DFT results

Formula; Symmetry; System; Theory; Remark; Result; lab value
Sc3AlN; P63/mmc; -; rev-vdW-DF2; -; average DOS within approximately ±0.2 eV of the Fermi level 0.874 states/eV per atom; -
MoSi2-type Au2Al; I4/mmm, #139; -; OFR2; -; atomic volume 16.2 A^3/atom; -
InSbS3; C2/m, #12; biaxially strained by -1% in the (100) plane; r2SCAN+D3(BJ); -; atomic volume 24.0 A^3/atom; -
PbZn2Te3; Imm2, #44; -; LDA; -; atomic volume 32.1 A^3/atom; -
half-Heusler YPdSb; F-43m; -1.2% biaxial strain in the (001) plane; r²SCAN; -; "strain energy per atom 3.572 meV per atom; avg. in-plane stress (+ = tension) -2.030 GPa"; -
MnZn2CoSe4; P-42m; +0.75% uniaxial strain along [001]; MACE-MPA-0 (machine-learned potential); doubtful: it relaxed to a cell whose proportions differ from the given one's by over 8%; "strain energy per atom 0.113 meV per atom; σ_uniaxial (tensile > 0) 0.211 GPa"; -
chalcopyrite InGaAs2; -; -; LDA; -; formation energy -0.26 eV atom⁻¹; -
AlIn2Se2S2; C2/m, #12; -; HSE03; -; average DOS within approximately ±0.2 eV of the Fermi level 0.212 states/eV per atom; -
Zr2Al; I4/mcm, #140; -; GGA-PBEsol; -; atomic volume 20.4 A^3/atom; -
spinel ZnGa2O4; Fd-3m; -; r²SCAN; -; atomic volume 10.3 A^3/atom; -
YZrZn4; F-43m, #216; -; GGA-PBEsol; -; "average DOS within approximately ±0.2 eV of the Fermi level 1.153 states/eV per atom; shear modulus (VRH average) 45.10 GPa; modulus of elasticity (Hill average) 116.9 GPa; elastic tensor component C11 152.3 GPa; elastic tensor component C12 66.94 GPa; elastic tensor component C44 46.78 GPa"; -
B6Si; R-3m, #166; -; GGA-PBEsol; -; atomic volume 9.2 A^3/atom; B6Si (Pm-3m): volume = 10.06 Å³/atom (diffraction)
Zr2VIn; P4/mmm; -; PET-OMat-S (machine-learned potential); -; "elastic tensor component C44 47.46 GPa; Poisson's ratio (Hill) 0.334; polycrystalline P-wave velocity 4.428 km/s; transverse sound velocity vt of the polycrystalline aggregate 2.210 km/s; θD^el 269.8 K"; -
BAl2As2Sb; Pm, #6; -; GGA-PBEsol; -; electron band mass 0.35 m_0; -
MgZn3Se4; P-43m; -; HSE06; -; calculated VBM–CBM gap 2.65 eV; -
PdAg; Pmmn; -; r²SCAN; -; "average DOS within approximately ±0.2 eV of the Fermi level 0.536 states/eV per atom; shear modulus (VRH average) 43.74 GPa; modulus of elasticity (Hill average) 118.9 GPa; Poisson's ratio (Hill) 0.359; polycrystalline P-wave velocity 4.240 km/s; transverse sound velocity vt of the polycrystalline aggregate 1.988 km/s"; -
Ag3InAl6; P-3m1, #164; -; r²SCAN; -; "crystal density 5.728 g/cm³; average nearest-neighbour interatomic distance 2.803 Å; lattice parameter along the a axis 2.945 Å; c lattice constant 23.17 Å; mean In-site bond distance (CN = 12) 3.083 Å"; -
Pd3TeSe5; R3, #146; -; GGA-PBEsol; -; formation energy -0.34 eV atom⁻¹; -
Ni2PdS4; Cmmm, #65; P = 12 GPa; PBEsol+DMFT; -; "largest lasting magnetic moment of any d shell in the paramagnetic regime 0.186 μB; largest equal-time local magnetic moment of any d shell 1.093 μB; mass enhancement m*/m 1.327"; -
SnTaNbSO5; Cm, #8; -; SevenNet-0 (machine-learned potential); -; formation energy -2.10 eV atom⁻¹; -
antifluorite potassium selenide; Fm-3m, #225; -; PET-OMAD-S (machine-learned potential); -; atomic volume 36.8 A^3/atom; volume = 37.69 Å³/atom (diffraction)
Ti3MoC3N; R3m; -; PET-OMat-S (machine-learned potential); -; "shear modulus (VRH average) 175.6 GPa; modulus of elasticity (Hill average) 432.7 GPa; elastic tensor component C11 499.1 GPa; elastic tensor component C12 146.2 GPa; elastic tensor component C13 164.4 GPa; elastic tensor component C33 477.4 GPa"; -
HfMoGa; I4mm, #107; -; GGA-PBEsol; without LO-TO splitting; highest phonon wavenumber at q = 0 (without LO–TO splitting) 205 cm-1; -
SrCuAgGeS3Se; P1, #1; P = 8 GPa; BEEF-vdW; -; atomic volume 20.0 A^3/atom; -